Within r2SCAN+D3(BJ), PtS2 [R-3m] (-3.6% biaxial strain in the (0001) plane) is found to have an E_strain of 35.97 meV atom⁻¹ and an average of the two in-plane principal stresses (tension taken as positive) of -8.361 GPa. Within r²SCAN, Au2HPS4 [P1] is found to have a unit-cell parameter a of 6.157 Å, a b lattice parameter of 6.172 Å, a c-axis lattice parameter of 6.327 Å, a mass density of 4.787 g/cm³, a mean distance to the closest neighbouring atom of 1.944 Å and an Au–neighbour distance averaged over the 2 closest atoms of 2.306 Å. cubic NbCoSi [F-43m, No. 216] (uniaxially strained by +3% along [111]) was studied in GGA-PBEsol, where its average volume per atom equals 14.6 Å³/atom. Within r2SCAN+rVV10, CaF2-type PtAl2 is found to have an average volume per atom of 17.1 Å³/atom. When it is measured, the volume is 17.20 Å³/atom (diffraction). Within r²SCAN, tetragonal SrCuBi [I4_1md, No. 109] is found to have an average volume per atom of 28.0 Å³/atom. rhombohedral NbBS [R-3m, No. 166] (lattice fixed to that of NbBSe) was studied in rVV10, where its DOS within ~0.2 eV of EF equals 0.201 states/eV per atom. trigonal NaLiZnSe2 [P3m1, No. 156] was studied in GGA-PBEsol, where its elastic modulus C13 equals 17.80 GPa, its elastic modulus C33 equals 53.72 GPa, its elastic modulus C44 equals 17.32 GPa, its Poisson's ratio (Voigt–Reuss–Hill average) equals 0.262, its aggregate compressional wave velocity VP equals 3.950 km/s and its polycrystalline shear wave velocity equals 2.242 km/s. Within rMS-RPBEl, MgAgPdAu [Pmmm] is found to have an average volume per atom of 16.3 Å³/atom. monoclinic Sr2LaNbO6 [C2/m, No. 12] was studied in MACE-MPA-0 (machine-learned potential), where its average volume per atom equals 15.6 Å³/atom. cubic Ti4N [Pm-3m, No. 221] was studied in LDA (VWN), where its DOS within ~0.2 eV of EF equals 0.980 states/eV per atom. Within r2SCAN+D3(BJ), orthorhombic Ca2CO4 [Pnma, No. 62] (lattice fixed to that of Ca2SiO4) is found to have a lowest zone-center optical phonon frequency (negative if imaginary) of 68.29 cm-1, a direction-averaged optical dielectric constant of 2.927 and a polarization-averaged long-wavelength refractive index of 1.711. Within DD-RSH-CAM, alpha-N [Pa-3] is found to have a calculated minimum direct band gap of 15.46 eV. When N2 (Pa-3) is measured, the optical gap is 8.5 eV (film, 6 K, VUV absorption). In3Al2P5 [I-4m2] (+2% biaxial strain in the (001) plane, other dimensions held) was studied in HSE, where its calculated bandgap equals 1.94 eV. Measurements on In3Al2P5 (alloy, P63mc) find a band gap of 2.23 eV (nanostructure, 300 K, photoluminescence). Within GGA-PBEsol, tetragonal ZrCuGe [P4/nmm, No. 129] is found to have a compression modulus of 149 GPa. Within HSE, monoclinic Cu2ZnGeTe3S [Cm, No. 8] (uniaxially strained by +3.6% along [010]) is found to have a calculated minimum direct band gap of 0.548 eV. hexagonal RaS [P6_3/mmc, No. 194] was studied in HISS, where its calculated bandgap equals 3.36 eV.